{"formula": "ordered SrSe0.25S0.5Te0.25", "sg": "Pmmm", "case": "in the Ba4SeS2Te lattice", "xc": "HSE06", "remark": "without LO-TO splitting", "ω_max(Γ) [cm-1]": 184}
{"formula": "pyrochlore Lu2Ti2O7", "case": "uniaxial strain ∥ [001]: +1%", "xc": "r2SCAN", "remark": "without LO-TO splitting", "ω_max(Γ) [cm-1]": 800}
{"formula": "Ca2Mg3Cu", "sg": "R-3m", "xc": "PET-OMAD-S (machine-learned potential)", "remark": "without LO-TO splitting", "ω_max(Γ) [cm-1]": 297}
{"formula": "ZnSnSeO6", "sg": "P312", "case": "on the lattice of CdSnSeO6", "xc": "PBEsol", "remark": "without LO-TO splitting", "ω_max(Γ) [cm-1]": 604}
{"formula": "B4P3Sb", "sg": "P3m1", "xc": "r2SCAN", "remark": "without LO-TO splitting", "ω_max(Γ) [cm-1]": 800}
{"formula": "HfZrCo2Zn", "sg": "Imm2", "case": "+2.25% uniaxial strain along [010]", "xc": "PBEsol", "remark": "without LO-TO splitting", "ω_max(Γ) [cm-1]": 262}
{"formula": "AlB3N3As", "sg": "R3m", "xc": "PBEsol", "remark": "without LO-TO splitting", "ω_max(Γ) [cm-1]": 1154}
{"formula": "ordered AlAs0.25Sb0.75", "sg": "I-42m", "xc": "MACE-MPA-0 (machine-learned potential)", "remark": "without LO-TO splitting", "ω_max(Γ) [cm-1]": 300}
{"formula": "CaAu2AgZn2", "sg": "P-3m1", "case": "(0001) biaxial strain, ε = -2%", "xc": "MACE-MPA-0 (machine-learned potential)", "remark": "without LO-TO splitting", "ω_max(Γ) [cm-1]": 173}
{"formula": "ScLa2Zn3", "sg": "P4/mmm", "xc": "PBEsol", "remark": "without LO-TO splitting", "ω_max(Γ) [cm-1]": 194}
{"formula": "orthorhombic RuB2", "case": "+0.75% shear, axes [001] and [100]", "xc": "HISS", "remark": "without LO-TO splitting", "ω_max(Γ) [cm-1]": 878}
{"formula": "Li2NaZnF6", "sg": "I4/m", "xc": "PBEsol", "remark": "without LO-TO splitting", "ω_max(Γ) [cm-1]": 627}
{"formula": "ordered Cs0.5K0.5Br", "sg": "R-3m", "case": "at p = 3 GPa", "xc": "HSE12", "remark": "without LO-TO splitting", "ω_max(Γ) [cm-1]": 147}
{"formula": "NbAu4", "sg": "I4/m", "case": "uniaxial strain ∥ [001]: -0.8%", "xc": "r2SCAN", "remark": "without LO-TO splitting", "ω_max(Γ) [cm-1]": 158}
{"formula": "V2NiSi", "sg": "P4/mmm", "xc": "SevenNet-l3i5 (machine-learned potential)", "remark": "without LO-TO splitting", "ω_max(Γ) [cm-1]": 342}
{"formula": "V2Co", "sg": "Fmmm", "xc": "r2SCAN", "remark": "without LO-TO splitting", "ω_max(Γ) [cm-1]": 283}
{"formula": "TiP", "sg": "P-6m2", "xc": "PBEsol", "remark": "without LO-TO splitting", "ω_max(Γ) [cm-1]": 355}
{"formula": "YAgS2", "sg": "P2/m", "xc": "r2SCAN", "remark": "without LO-TO splitting", "ω_max(Γ) [cm-1]": 318}
{"formula": "Ag4S3O3", "sg": "P1", "case": "(100) biaxial strain, ε = +2%", "xc": "PBEsol", "remark": "without LO-TO splitting", "ω_max(Γ) [cm-1]": 510}
{"formula": "YSbO4", "sg": "P21/c", "xc": "PBEsol", "remark": "without LO-TO splitting", "ω_max(Γ) [cm-1]": 724}
{"formula": "SrHg2As2", "sg": "R-3m", "xc": "PET-MAD-S 1.6 (machine-learned potential)", "remark": "without LO-TO splitting", "ω_max(Γ) [cm-1]": 158}
{"formula": "ordered GaP0.5As0.25Sb0.25", "sg": "I-4", "xc": "PBEsol", "remark": "without LO-TO splitting", "ω_max(Γ) [cm-1]": 356}
{"formula": "TiIrPtNi", "sg": "Pmmm", "xc": "r2SCAN", "remark": "without LO-TO splitting", "ω_max(Γ) [cm-1]": 230}
{"formula": "HfZrGa", "sg": "P63/mmc", "xc": "PET-OMat-S (machine-learned potential)", "remark": "without LO-TO splitting", "ω_max(Γ) [cm-1]": 191}
{"formula": "ScTaP2", "sg": "I41/amd", "xc": "PBEsol", "remark": "without LO-TO splitting", "ω_max(Γ) [cm-1]": 397}
{"formula": "Nb6IrNi", "sg": "Pm-3", "xc": "PBEsol", "remark": "without LO-TO splitting", "ω_max(Γ) [cm-1]": 288}
{"formula": "pyrite-type PtN2", "case": "+2.4% biaxial (001) strain at constant perpendicular cell length", "xc": "PBEsol", "remark": "without LO-TO splitting", "ω_max(Γ) [cm-1]": 874, "experimental value": "unstrained PtN2 (Pa-3): highest zone-centre phonon 891 cm⁻¹ (Raman)"}
{"formula": "ordered BaHf0.5Ti0.5RhAs2", "sg": "C222", "xc": "PBEsol", "remark": "without LO-TO splitting", "ω_max(Γ) [cm-1]": 298}
{"formula": "Sr2CuS3", "sg": "Immm", "xc": "r2SCAN", "remark": "without LO-TO splitting", "ω_max(Γ) [cm-1]": 321}
{"formula": "ordered Cd0.2Zn0.8S0.6Te0.4", "sg": "Imm2", "xc": "PBEsol", "remark": "without LO-TO splitting", "ω_max(Γ) [cm-1]": 295}
{"formula": "HfPtNiGa", "sg": "F-43m", "xc": "HSE06", "remark": "without LO-TO splitting", "ω_max(Γ) [cm-1]": 165}
{"formula": "AgAuSe2", "sg": "C2/m", "xc": "r2SCAN", "remark": "without LO-TO splitting", "ω_max(Γ) [cm-1]": 216}